Compound; Space group; Functional; Calculated E_gap [eV]; experimental value
HgAl2Po4; I-4; HSE; 0.87; -
Ca3Ag5F12; P-62m; HSE; 0.53; -
LaHfZrN3; P21/m; HSE; 0.00; -
VWSe2S2; P-6m2; HSE; 0.72; -
Ba3Ag2Zn9; Immm; r²SCAN; 0.00; -
TiVBr6; P-31m; HSE; 1.44; -
2H-LiNbS2; -; HSE; 1.14; -
Pd15PtIn4; P4/mmm; r²SCAN; 0.00; -
C13H12BrCl2NO5; P-1; HSE; 3.79; -
CaMnO2Cl; C2/m; HSE; 2.91; -
Ga3SiCN3; Pm; HSE; 3.85; -
AuS2Br; C2221; HSE; 1.47; -
Co4AlGe; Pmc21; r²SCAN; 0.00; -
Sc5CoNi4; P4/mmm; r²SCAN; 0.00; -
Fe3B7O14; Cc; r2SCAN+U; 1.11; -
Rb2MnSnBr6; Fm-3m; r2SCAN+U+rVV10; 2.30; -
BaCr5Se8; C2/m; HSE; 0.00; -
Mo5NiRh6; Immm; r²SCAN; 0.00; -
Cs3Rb2PuF9; P-3m1; HSE; 3.95; -
VNi2Pt2; C2/c; r²SCAN; 0.00; -
SrTe; P63/mmc; HSE; 2.60; SrTe (Fm-3m): smallest direct gap 3.6 eV (optical spectroscopy)
C8H20I4N2O2Pb; C2/c; HSE; 2.49; -
BaAg2MnV2O8; P-3; HSE; 3.48; -
Cs2BeCrS4; Fddd; HSE; 2.23; -